We ran r2SCANh on beta-NaN₃ and found that its calculated band gap E_g is 5.29 eV. We ran r2SCAN on CdIn₄As₄Se (R3m, no. 160) and found that its calculated band gap E_g is 0.10 eV. When GaAlN2 (Pmc21) is calculated with r2SCAN, the calculated band gap E_g is 3.56 eV. We ran HSE06+D3 on InVO4 (Cmcm) and found that its calculated band gap E_g is 4.85 eV. We ran r2SCAN on Ca3CdS4 (P-43m) and found that its calculated band gap E_g is 3.04 eV. As measured, BaBiBS4 (C2/m) has a band gap of 2.34 eV (experimental value quoted from Geng et al.). When BaBiBS₄ (C2/m, no. 12) is calculated with HSE06, the calculated band gap E_g is 2.78 eV. When Dy2V2O7 (Fd-3m) is calculated with HSE06 (remark: 4f levels left out), the calculated band gap E_g is 1.99 eV. When ZnAlAsS (P3m1, no. 156) is calculated with r2SCANh, the calculated band gap E_g is 2.34 eV.